{"compound": "Al2Ga4P3As3", "space_group": "P1, triclinic", "system": "-3% strain along [010], no Poisson relaxation", "method": "r2SCAN+D3(BJ)-ATM", "directionally averaged hole effective mass (harmonic mean) [m0]": 0.238, "strain energy [meV atom⁻¹]": 10.17, "longitudinal stress in uniaxial tension (+) or compression (−) [GPa]": -5.139}
{"compound": "sodium iron trifluoride (NaFeF3)", "space_group": "Cmcm, orthorhombic", "system": "AFM stacking of FM (001) layers", "method": "GGA-PBE", "average volume per atom [A^3/atom]": 12.3, "experimental value": "NaFeF3 (Cmcm): volume = 11.95 Å³/atom (300 K, diffraction)"}